When Ti2MoGe2 (space group P4/mbm) is calculated with r2SCAN, the cell volume per atom is 15.6 A^3/atom.

We ran r2SCAN+D4 on IrBi3 (space group Pnma) and found that its cell volume per atom is 27.5 A^3/atom.

As measured, GeTe (Fm-3m) has a volume of 27.27 Å³/atom (diffraction). When cubic germanium monotelluride (space group Fm3̄m) is calculated with rev-vdW-DF2, the cell volume per atom is 27.0 A^3/atom.

We ran PBEsol on MoCoB₂ (space group Pnma) and found that its cell volume per atom is 8.9 A^3/atom.

We ran r2SCAN+U on ScCrO4 (space group Cmmm) and found that its cell volume per atom is 10.6 A^3/atom.

We ran r2SCAN on InSe3 (space group P1) and found that its cell volume per atom is 30.5 A^3/atom.

We ran r2SCAN on Cu₈SiS₆ (space group Pmn2₁) and found that its cell volume per atom is 15.4 A^3/atom.

When Li₂PtO₂ (space group Immm) is calculated with HSE06, the cell volume per atom is 10.4 A^3/atom.

In experiments on MgZn2 (P63/mmc), the volume is 16.23 Å³/atom (diffraction). We ran r2SCAN on MgZn₂ (space group I4₁/amd) and found that its cell volume per atom is 16.3 A^3/atom.

When Ga₆Se₇ (space group P2₁/m) is calculated with r2SCAN, the cell volume per atom is 24.2 A^3/atom.

We ran r2SCAN on Hf₃C₂S (space group P6₃/mmc) and found that its cell volume per atom is 14.1 A^3/atom.

We ran r2SCAN on HfRh₃Ge₂ (space group P6₃/mmc) and found that its cell volume per atom is 15.1 A^3/atom.

Measurements on KMgBO3 (P213) find a volume of 13.30 Å³/atom (295 K, diffraction). When KMgBO₃ (space group P2₁3) is calculated with r2SCAN, the cell volume per atom is 13.2 A^3/atom.

When Ca2AgCoN2 (space group Pmmm) is calculated with r2SCAN, the cell volume per atom is 16.1 A^3/atom.

We ran r2SCAN on Ti₄TaC₄ (space group I4/m) and found that its cell volume per atom is 11.4 A^3/atom.

When In₄SnSe₈ (space group R3m) is calculated with HSEsol, the cell volume per atom is 26.4 A^3/atom.

Experimentally, K3LaTe2O9 (P63/mmc) has a volume of 15.92 Å³/atom (153 K, diffraction). When K3LaTe2O9 (space group P63/mmc) is calculated with r2SCAN, the cell volume per atom is 16.1 A^3/atom.

When YPd₅Al₂ (space group I4/mmm) is calculated with r2SCAN+rVV10, the cell volume per atom is 15.5 A^3/atom.

We ran r2SCAN+U on HfV2O6 (space group Pbcn) and found that its cell volume per atom is 10.1 A^3/atom.

When BeZnGe₂Sb₄ (space group I4̄2m) is calculated with HSE06, the cell volume per atom is 26.8 A^3/atom.

When PuPt3 (Pm-3m) is measured, the volume is 17.32 Å³/atom (diffraction). We ran r2SCAN on AuCu3-type PuPt₃ and found that its cell volume per atom is 17.7 A^3/atom.

When TaNiSi (space group Pnma) is calculated with r2SCAN, the cell volume per atom is 13.2 A^3/atom.

We ran HSE06 on BaPd₂S₄ (space group P2₁/m) and found that its cell volume per atom is 22.5 A^3/atom.

In the lab, Ti2CuSb3 (P-4m2) shows a volume of 22.18 Å³/atom (diffraction). We ran PBEsol on Ti2CuSb3 (space group P-4m2) and found that its cell volume per atom is 19.1 A^3/atom.